Simulation summary

compound; space group; system; method; remark; result; measured
Zr10AlIn6Sn; #162; -; GGA-PBEsol; -; formation energy per atom -0.40 eV/atom; -
CPH6F; -; ultrathin sheet; HSEsol; doubtful; conduction band minimum below the vacuum level 2.04 eV; -
MnFe5; P2/m; +0.5% biaxial strain in the (010) plane; MEAM (force field); -; "E_strain 0.595 meV/atom; half-trace of the in-plane stress tensor (compression negative) 1.609 GPa"; -
AuScO2; #166; -; GGA-PBE; -; m_h* (harmonic average over directions) 0.413 mₑ; -
ScB4P5; R3m; -; GFN1-xTB (tight binding); -; D(E) averaged from about 0.2 eV below to about 0.2 eV above E_F 0.964 states/eV per atom; -
MgSb2O5; #63; -; DFT-LDA; -; D(E) averaged from about 0.4 eV below to about 0.4 eV above E_F 0.212 states/eV per atom; -
In2GaAlSb4; P3m1; +2.4% biaxial strain in the (0001) plane; HSE03; -; calculated band gap E_g 0.00 eV; -
Na2VAlO4; C2/m; spins ferromagnetic; revPBE; -; net magnetization 0.25 μ_B/atom; -
SnGe4SeTe4; #160; -2.4% (0001) biaxial strain; rVV10; -; calculated band gap E_g 0.34 eV; -
GeReS2Se2; P3m1; -; DFT-LDA; doubtful: it includes the strain energy of another functional's geometry; formation energy per atom -0.18 eV/atom; -
MoSeTe; -; ultrathin sheet; HSEsol; -; calculated minimum direct band gap 1.933 eV; -
GaAlO3; R32; R32 order with 12% unlike pairs; GGA-PBEsol; -; configurational energy relative to the ordered R32 structure containing 75% unlike pairs -0.322 meV/atom; -
Se; #152; under biaxial strain of +4.5% in the (0001) plane, other dimensions fixed; PBE+D3(BJ); -; calculated band gap E_g 0.65 eV; unstrained Se (P3121): band gap 1.8 eV (0 K)
L21 ZrCu2Al; -; -; GGA-PBE; -; "D(E) averaged from about 0.2 eV below to about 0.2 eV above E_F 0.325 states/eV per atom; Fermi-surface average of v_F 6.984 10⁵ m/s"; -
Ge5Si9; R3m; +0.75% uniaxial strain along [0001]; PET-MAD-S 1.6 (machine-learned potential); -; V/N 21.1 A^3/atom; -
WMoTe4; P-6m2; -1.5% biaxial strain in the (0001) plane; GLLB-SC; -; m_h* (harmonic average over directions) 0.542 mₑ; -
PtNi2; #164; -; LAK; -; net magnetization 0.64 μ_B/atom; -
δ-TaN; Fm-3m; -; LAK; doubtful; D(E) averaged from about 0.2 eV below to about 0.2 eV above E_F 0.373 states/eV per atom; -
BaCaSn2O6; #225; -; GGA-PBE; -; formation energy per atom -2.06 eV/atom; -
HfFeSe; #216; uniaxial strain ∥ [111]: -1.2%; GGA-PBEsol; -; "DOS at E_F 0.089 states/eV per atom; E_strain 1.331 meV/atom; σ (uniaxial, tension positive) -2.247 GPa"; -
ordered In0.75Al0.25As; #9; -; DFT-LDA; -; configurational energy relative to the ordered Cm structure containing 42% unlike pairs 0.097 meV/atom; -
ordered Sn0.25Ge0.75; #164; +0.8% (0001) biaxial strain; GFN1-xTB (tight binding); -; lowest zone-center optical phonon frequency (negative if imaginary) 30.01 cm^-1; -
Rb4SnO4; #2; -; GGA-PBE; -; conduction-band effective mass 0.40 mₑ; -
Y2ScInN4; Cm; +1% biaxial strain in the (001) plane; PBE0+D3(BJ)-ATM; -; calculated band gap E_g 2.68 eV; -
Ga6NSb5; #8; -; r²SCAN; -; average N-site bond length (4 nearest neighbors) 2.147 Å; -
GeBi2S2Te2; #44; -; MACE-MPA-0 (machine-learned potential); -; formation energy per atom -0.15 eV/atom; -
MgLaInO4; I4mm; -; TPSS; -; conduction-band effective mass 0.28 mₑ; -
LuGa2AlSe6; #146; -; HSE06@PBE; doubtful: the step to a band edge, which was taken from another method's bands, may not hold here; calculated band gap E_g 0.79 eV; -
ordered Na0.5Li0.5Se; #187; -; GGA-PBEsol; -; "volumetric mass density 3.556 g/cm^3; average distance from each atom to its closest neighbor 2.654 Å; lattice parameter a 4.419 Å; c-axis lattice parameter 20.75 Å"; -
Li2TaNbO6; R-3; +2.4% uniaxial strain along [0001], other dimensions held; DFT-LDA; -; "E_strain 4.885 meV/atom; σ (uniaxial, tension positive) 7.072 GPa"; -
8H-ZnS; #186; -2% (0001) biaxial strain; GGA-PBE; -; V/N 19.6 A^3/atom; unstrained ZnS (8-layer polytype, P63mc): volume 19.71 Å³/atom (diffraction)
HfZr2SnS8; #12; -3% (001) biaxial strain; GGA-PBE; -; "largest Sn–ligand distance in the first coordination shell 2.602 Å; strain along the (001) plane normal 1.218 %"; -